hexagonal Co3Zr3Ge2Si (space group P-6, No. 174)
functional: PET-OMat-S (machine-learned potential)
remark: without LO-TO splitting
highest optical phonon frequency at Γ: 396 cm-1

FeSi-type RuSi (space group P213)
functional: DFT (LDA)
calculated band gap: 0.22 eV
measured: band gap 0.31 eV (activated resistivity)